First-principles data

PBEsol, harmonic run on Sc2InSe (P63/mmc) finished: lowest non-acoustic phonon frequency at Γ using the PBEsol functional (negative values denote imaginary modes) = 63 cm^-1, GGA-PBEsol frequency of the top Gamma-point phonon excluding the LO shift = 277 cm^-1, minimum phonon wavenumber over wave vectors that double the unit cell (DFT-PBEsol, negative when imaginary) = 24 cm^-1, most negative phonon frequency (PBEsol, 0 if no imaginary modes) = 0 cm^-1, maximum phonon frequency (PBEsol) = 277 cm^-1, average phonon frequency (PBEsol) = 162 cm^-1
PBEsol, harmonic run on Rh4Zn3Sn (P4/mmm, tetragonal), element: Zn finished: lowest non-acoustic phonon frequency at Γ using the PBEsol functional (negative values denote imaginary modes) = 93 cm^-1, GGA-PBEsol frequency of the top Gamma-point phonon excluding the LO shift = 250 cm^-1, minimum phonon wavenumber over wave vectors that double the unit cell (DFT-PBEsol, negative when imaginary) = 68 cm^-1, most negative phonon frequency (PBEsol, 0 if no imaginary modes) = 0 cm^-1, maximum phonon frequency (PBEsol) = 263 cm^-1, average phonon frequency (PBEsol) = 166 cm^-1
PBEsol, harmonic run on geikielite (MgTiO3) (R-3, rhombohedral), element: Ti finished: lowest non-acoustic phonon frequency at Γ using the PBEsol functional (negative values denote imaginary modes) = 222 cm^-1, GGA-PBEsol frequency of the top Gamma-point phonon excluding the LO shift = 702 cm^-1, minimum phonon wavenumber over wave vectors that double the unit cell (DFT-PBEsol, negative when imaginary) = 130 cm^-1, most negative phonon frequency (PBEsol, 0 if no imaginary modes) = 0 cm^-1, maximum phonon frequency (PBEsol) = 794 cm^-1, average phonon frequency (PBEsol) = 393 cm^-1 [expt.: highest zone-centre phonon 714 cm⁻¹ (powder, 293 K, Raman spectroscopy)]
PBEsol, harmonic run on ZrFe4P2 (P42/mnm, tetragonal) (remark: relaxed again to a volume 9% smaller than its try's) finished: lowest non-acoustic phonon frequency at Γ using the PBEsol functional (negative values denote imaginary modes) = 136 cm^-1, GGA-PBEsol frequency of the top Gamma-point phonon excluding the LO shift = 449 cm^-1, minimum phonon wavenumber over wave vectors that double the unit cell (DFT-PBEsol, negative when imaginary) = 92 cm^-1, most negative phonon frequency (PBEsol, 0 if no imaginary modes) = 0 cm^-1, maximum phonon frequency (PBEsol) = 449 cm^-1, average phonon frequency (PBEsol) = 269 cm^-1
PBEsol, harmonic run on Ca2Cu6As5 (I4/mmm, tetragonal) finished: lowest non-acoustic phonon frequency at Γ using the PBEsol functional (negative values denote imaginary modes) = -49 cm^-1, GGA-PBEsol frequency of the top Gamma-point phonon excluding the LO shift = 221 cm^-1, minimum phonon wavenumber over wave vectors that double the unit cell (DFT-PBEsol, negative when imaginary) = -54 cm^-1, most negative phonon frequency (PBEsol, 0 if no imaginary modes) = -54 cm^-1, maximum phonon frequency (PBEsol) = 233 cm^-1